Tl3In3Se2S4 (C2/m) was studied in DFT-r2SCAN, where its static permittivity equals 42.8.
KYSnS₄ (No. 2) was studied in HSEsol, where its static permittivity equals 10.5.
Within r²SCAN+U, with HSE06's ε∞, Ca₄CrV₃O₁₂ (No. 2) is found to have a static permittivity of 62.1.
Within PBE0, SrCl₂F₄ (No. 70) is found to have a static permittivity of 29.6.
Within PBE0, BaSrGaNbO6 (F-43m) is found to have a static permittivity of 37.2.
Mg2ZnP2 (P3m1) was studied in r²SCANh, where its static permittivity equals 23.2.
Within DFT-r2SCAN, ordered Hf₀.₇₅Ti₀.₂₅O₂ (No. 121) is found to have a static permittivity of 42.9.
MgAl₂GeN₄ (No. 31) was studied in DFT-r2SCAN, where its static permittivity equals 8.4.
Within r²SCAN+U, with PBEsol+U's ε∞, Be₁₉CrO₂₀ (No. 131) is found to have a static permittivity of 7.3.
double perovskite La₂NiTiO₆ was studied in r²SCAN+U, with HSE06's ε∞, where its static permittivity equals 128.0.
LiBiS₂ (No. 227) was studied in DFT-r2SCAN, where its static permittivity equals 132.8.
Bi2ZnTiO6 (R3) was studied in DFT-HSE06, where its static permittivity equals 34.1.
Within DFT-r2SCAN, HfSi₂O₆ (No. 15) is found to have a static permittivity of 7.1.
Within DFT-r2SCAN, CaBeB₂O₅ (No. 5) is found to have a static permittivity of 8.8.
anorpiment (As2S3) (P-1) was studied in r²SCAN+D4, where its static permittivity equals 7.9. Measurements on As2S3 (amorphous) find a static permittivity of 8.1 (10^3 to 10^6 Hz).
SrMg2Al2N4 (P4/m) was studied in DFT-HSE06, where its static permittivity equals 17.3.
KSb₃S₅ (No. 14) was studied in r²SCAN+rVV10, where its static permittivity equals 29.4.
Within DFT-HSE06, Sn₂B₃N₃F₄ (No. 1) is found to have a static permittivity of 10.7.
Within r²SCAN+U, with HSE06's ε∞, CrNbO4 (C2/m) is found to have a static permittivity of 13.1. Experiment gives CrNbO4 (P42/mnm) a static permittivity of 22 (ceramic, at 4 GHz).
ZrNbO₃N (No. 29) was studied in DFT-HSE06, where its static permittivity equals 31.4.
Within r²SCAN+U, with HSE06's ε∞, γ-Fe₂SiO₄ (No. 227) is found to have a static permittivity of 10.1. As measured, Fe2SiO4 (Pnma) has a static permittivity of 8.58 (along b, two-terminal capacitance at 1 MHz).
Within r²SCANh, CdTa₂O₆ (No. 31) is found to have a static permittivity of 101.6.
ZnTiMoO6 (R3) was studied in DFT-HSE06, where its static permittivity equals 21.7.
TmY₇Ac₈O₂₄ (No. 2) was studied in DFT-r2SCAN, where its static permittivity equals 31.0.